{"formula": "SiP2O6F2", "sg": "P-3", "xc": "DD-r2SCANH", "calculated minimum vertical band gap [eV]": 11.57}
{"formula": "C14H12N2O4", "sg": "P-1", "case": "-0.8% biaxial strain in the (001) plane", "xc": "HSE06+D3", "calculated minimum vertical band gap [eV]": 4.196, "energy relative to the unstrained structure [meV atom⁻¹]": 0.112, "mean biaxial stress (tension positive) [GPa]": -0.097}
{"formula": "rhombohedral CdHg2Zn2S5", "sg": "R3m", "xc": "DFT-PBEsol", "calculated minimum vertical band gap [eV]": 0.274}
{"formula": "tetragonal Na2MnSiSe4", "sg": "P-4", "case": "-0.5% biaxial strain in the (100) plane", "xc": "hybrid DFT (HSE06)", "calculated minimum vertical band gap [eV]": 2.875, "largest local magnetic moment (spin contribution) [μB]": 4.419}
{"formula": "AuScTe2", "sg": "I-42d", "xc": "HSEsol", "calculated minimum vertical band gap [eV]": 2.013}
{"formula": "SiO2", "sg": "P6322", "xc": "hybrid DFT (HSE06)", "calculated minimum vertical band gap [eV]": 7.351, "expt.": "SiO2 (P42/mnm): optical gap = 8.75 eV (single crystal, 290 K, optical absorption threshold)"}
{"formula": "tetragonal Mg2CdZn2Te5", "sg": "I-4m2", "xc": "MN15", "calculated minimum vertical band gap [eV]": 3.072}
{"formula": "rhombohedral Cd3Al2S5Se", "sg": "R3", "xc": "hybrid DFT (HSE06)", "calculated minimum vertical band gap [eV]": 3.007}
{"formula": "La3Cu3Bi4", "sg": "I-43d", "xc": "hybrid DFT (HSE06)", "calculated minimum vertical band gap [eV]": 0.664}
{"formula": "triclinic Mg2MnN3", "sg": "P-1", "case": "-3% uniaxial strain along [001], other dimensions held", "xc": "SOGGA11", "remark": "doubtful: the gap is so narrow that the bands may be crossed or inverted", "calculated minimum vertical band gap [eV]": 0.131}
{"formula": "triclinic Au4B4TeSSe6", "sg": "P1", "case": "on the lattice of Ag4B4TeSSe6", "xc": "hybrid DFT (HSE06)", "calculated minimum vertical band gap [eV]": 1.944}
{"formula": "triclinic C14H16Cl2N2O6", "sg": "P-1", "case": "at 4 GPa", "xc": "HSE06+D3(BJ)", "calculated minimum vertical band gap [eV]": 2.382}
{"formula": "Cd4SSe2Te", "sg": "P-4m2", "case": "+1% uniaxial strain along [001]", "xc": "PBE0-1/3", "calculated minimum vertical band gap [eV]": 2.566}
{"formula": "orthorhombic InGa3Al2N6", "sg": "C222", "case": "-3% biaxial strain in the (001) plane", "xc": "GW (G₀W₀@PBEsol)", "calculated minimum vertical band gap [eV]": 3.046}
{"formula": "monoclinic benzene (C6H6)", "sg": "P21/c", "case": "at 0.5 GPa", "xc": "r2SCAN+D3(BJ)", "calculated minimum vertical band gap [eV]": 4.546}
{"formula": "monoclinic Cs4CdZnPb2", "sg": "C2/m", "xc": "PBEsol+D3(BJ)", "calculated minimum vertical band gap [eV]": 0.173}